DFT-LDA run on AlMg (P2/m), uniaxial [001] strain of -0.5% (remark: doubtful) finished: N(E) within ~0.2 eV of E_F = 0.444 states/eV per atom
DFT (PBE) run on MnP-type PtSi, under +3% shear between [001] and [100] finished: N(E) within ~0.2 eV of E_F = 0.236 states/eV per atom, E(ε) − E(0) = 3.862 meV atom⁻¹, shearing stress = 2.695 GPa
PW91 run on BCoFe (Ima2) finished: N(E) within ~0.2 eV of E_F = 0.722 states/eV per atom, spin polarization near the Fermi level = -23.44 %, max. atomic spin moment m_s = 1.960 μB
LAK run on MnBi (P63/mmc) finished: N(E) within ~0.2 eV of E_F = 0.368 states/eV per atom, average band velocity magnitude at E_F = 6.349 10⁵ m/s, spin polarization near the Fermi level = 1.73 %, max. atomic spin moment m_s = 3.981 μB; vs measured: ordered moment 3.5 μB (single crystal, for Mn, 300 K, single-crystal neutron diffraction)
DFT (PBEsol) run on Fe4CoPtNi4 (Pm), +4.5% biaxial strain in the (001) plane, other dimensions held finished: N(E) within ~0.2 eV of E_F = 0.964 states/eV per atom, spin polarization near the Fermi level = -62.05 %, max. atomic spin moment m_s = 2.909 μB
LAK run on Ge3Rh2Zn (Fmm2) finished: N(E) within ~0.2 eV of E_F = 0.421 states/eV per atom
PBE+rVV10L run on B2 TaRu (Pm-3m) finished: N(E) within ~0.2 eV of E_F = 1.540 states/eV per atom, average band velocity magnitude at E_F = 3.373 10⁵ m/s
DFT (PBEsol) run on AuLi2Mg3 (P-3m1), +0.75% equibiaxial strain in (10-10) finished: N(E) within ~0.2 eV of E_F = 0.341 states/eV per atom, E(ε) − E(0) = 0.510 meV atom⁻¹, mean in-plane stress σ_∥ (positive = tensile) = 0.748 GPa
r2SCAN meta-GGA run on A15 SiV3 (Pm-3n) (remark: doubtful: the average over energy may be far from the value at the Fermi level itself, and can even change the other way) finished: N(E) within ~0.2 eV of E_F = 1.440 states/eV per atom
PBEsol+U run on GdOs2Si2 (I4/mmm) finished: N(E) within ~0.2 eV of E_F = 0.557 states/eV per atom, spin polarization near the Fermi level = -8.37 %, max. atomic spin moment m_s = 7.064 μB
DFT-LDA run on AgCuIn2 (Pmm2), at 8 GPa finished: N(E) within ~0.2 eV of E_F = 0.250 states/eV per atom, average band velocity magnitude at E_F = 9.699 10⁵ m/s
DFT-LDA run on SnGePb6 (P-42m) finished: N(E) within ~0.2 eV of E_F = 0.227 states/eV per atom